Simulation summary

Compound	Space group	Method	Calculated band gap [eV]	expt.
monoclinic CoGe	-	hybrid DFT (HSE06)	0.00	CoGe (P213): band gap 0 eV (metallic, no gap)
Cd2Ge2Sb3P	C2	hybrid DFT (HSE06)	0.36	-